Calculated properties

According to PET-OMAD-S (machine-learned potential), W₃Ti₂HfN₆ (space group P3m1) ((0001) plane strained biaxially by +2%) has a volume of 10.3 Å³/atom. At the DFT-LDA level, ordered Ga₀.₇₅Al₀.₂₅N (space group Cm) ((100) plane strained biaxially by +2%) shows a volume of 11.3 Å³/atom. At the DFT (PBE) level, ordered Ta₀.₇₅Nb₀.₂₅Ru (space group I4/mmm) (uniaxial strain ∥ [001]: +3.6%) shows a volume of 16.2 Å³/atom. According to DFT (PBEsol), FeCuOS (space group Pm) has a volume of 12.8 Å³/atom. In experiments on FeCuOS (P4/nmm), the volume is 15.78 Å³/atom (296 K, diffraction). According to DFT (PBEsol), AuAgO (space group Cmme) has a volume of 17.1 Å³/atom. According to MACE-MPA-0 (machine-learned potential), VO₂(B) (space group C2/m) ((100) plane strained biaxially by -1%) has a volume of 11.9 Å³/atom. In the lab, unstrained VO2 (C2/m) shows a volume of 11.42 Å³/atom (diffraction). At the DFT (PBEsol) level, RuVO4 (space group Cmmm) (at 5 GPa) shows a volume of 9.8 Å³/atom. According to rigid-ion Morse (force field), ordered CaZr₀.₅Ti₀.₅O₃ (space group P4/mmm) has a volume of 12.7 Å³/atom.